* NiFe2Ta3C [Fd-3m]: DFT (PBE) formation energy -0.31 eV per atom
* FeCrO3 [R32]: DFT (PBE) largest spin moment on one atom 3.663 μB
* AlGaInP3 [Imm2]: PET-OMat-S (machine-learned potential) volume 22.6 Å³ per atom
* ZrSeTe, sheet, -1.6% uniaxial strain in its plane, at right angles to a shortest lattice vector: DFT (PBE) density of states within about 0.2 eV of the Fermi level 0.288 states/eV per atom
* Mo2Ti [Fmmm], ε_[010] = +2%, uniaxial: DFT (PBEsol) density of states within about 0.2 eV of the Fermi level 1.051 states/eV per atom, mean Fermi velocity 4.553 10⁵ m/s
* Si2GeN4 [P21/m], sheared by +3.6% between the [100] and [010] axes: GFN1-xTB (tight binding) calculated band gap 3.67 eV
* ordered Sn0.2Si0.8C [I-4m2], sheared by +1.8% between the [100] and [001] axes: DFT (PBE) (remark: doubtful) hole mass (harmonic mean over directions) 0.530 m_e
* SnSi7Ge8 [Cm], +1.2% biaxial strain in the (100) plane: MACE-MPA-0 (machine-learned potential) volume 22.9 Å³ per atom
* hcp iron [P63/mmc]: DFT (PBEsol) (remark: doubtful) density of states within about 0.2 eV of the Fermi level 1.246 states/eV per atom, mean Fermi velocity 3.631 10⁵ m/s
* AlGa2As3 [R3]: DFT (PBE) formation energy -0.38 eV per atom
* MgZnO2 [R3m], -0.8% biaxial strain in the (0001) plane: DFT (PBEsol) lattice constant a 3.208 Å, lattice constant c 15.80 Å, density 4.303 g/cm³, mean distance to the nearest neighbour 1.963 Å, shortest distance from O to its first shell of neighbours 1.957 Å, longest distance from O to its first shell of neighbours 1.979 Å
* ordered GaP0.75As0.25 [Cm], ε_[010] = +1.5%, uniaxial: DFT (PBE) hole mass (harmonic mean over directions) 0.171 m_e, energy relative to the unstrained cell 1.719 meV/atom, uniaxial stress, positive in tension 1.801 GPa
* zinc-blende manganese telluride, at a pressure of 3 GPa: PW91 magnetic moment 2.41 μB per atom
* ZnMgSiO4 [I212121], ε_[010] = +1.5%, uniaxial: HSE06@PBE calculated smallest direct gap 5.377 eV
* scandium aluminate [C2/m], (001) in-plane biaxial strain of -0.75%: rigid-ion Morse (force field) energy relative to the unstrained cell 1.360 meV/atom, mean in-plane stress, positive in tension -2.838 GPa
* B4PAs2Sb [R3m]: DFT (PBEsol) formation energy 0.06 eV per atom
* Mg2HgSeTe2 [I-4m2], same cell size and shape as HgCd2SeTe2: WC shear modulus (Hill average) 11.98 GPa, Young's modulus (Hill average) 32.79 GPa, elastic constant C11 64.59 GPa, elastic constant C12 25.19 GPa, elastic constant C13 36.21 GPa
* Nb2O5 [Cmcm]: rev-vdW-DF2 volume 14.3 Å³ per atom; vs observed: Nb2O5 (C2/c): volume 11.91 Å³/atom (diffraction)
* Ir4TaTi [F-43m]: DFT (PBE) volume 16.1 Å³ per atom
* GeSb2Se2Te2, sheet, +2% uniaxial strain in its plane, at right angles to a shortest lattice vector, other dimensions held: DFT-LDA calculated band gap 0.43 eV
* TaRb3O8 [I-42m], ε_[100] = +1.2%, uniaxial: DFT (PBEsol) calculated band gap 3.41 eV
* PdK2C2 [P-3m1], same cell size and shape as Rb2PdC2: DFT (PBEsol) mean distance to the nearest neighbour 2.155 Å, mean distance from the K site to its 12 nearest neighbours 3.489 Å
* ordered PbS0.2Te0.8 [I4/mmm]: DFT (PBE) (remark: without LO-TO splitting) highest zone-center phonon 175 cm⁻¹
* antifluorite K2Se [Fm-3m], -1.5% biaxial strain in the (001) plane: DFT (PBEsol) static dielectric constant 6.0
* ordered Hf0.5Zr0.5SiO4 [I-4], ε_[001] = -1%, uniaxial: DFT (PBEsol) energy relative to the unstrained cell 0.928 meV/atom, uniaxial stress, positive in tension -2.872 GPa
* ordered AgGa0.5Al0.5O2 [Pc]: PBE+D4 hole mass (harmonic mean over directions) 2.936 m_e
* CdZnTe2 [P3m1], +2% biaxial strain in the (0001) plane, other dimensions held: HSE06@PBE calculated smallest direct gap 1.357 eV
* WMoS2Se2 [Pm]: PBE+D3(BJ) formation energy -0.80 eV per atom
* ordered Sn0.5Si3Ge1.5C2 [R3m]: GFN1-xTB (tight binding) (remark: doubtful: it relaxed to a cell whose proportions differ from the given one's by over 8%) volume 15.9 Å³ per atom
* ordered RuGe0.25Si0.75 [R3]: DFT-LDA volume 13.0 Å³ per atom
* WVSe4, 2D sheet, biaxially strained in plane by +1%: DFT (PBEsol) mean distance to the nearest neighbour 2.492 Å, height between the outermost atoms 3.235 Å, shortest distance from Se to its first shell of neighbours 2.473 Å, longest distance from Se to its first shell of neighbours 2.525 Å
* BiSbSe2Te, 2D sheet: HSE06@PBE calculated band gap 1.28 eV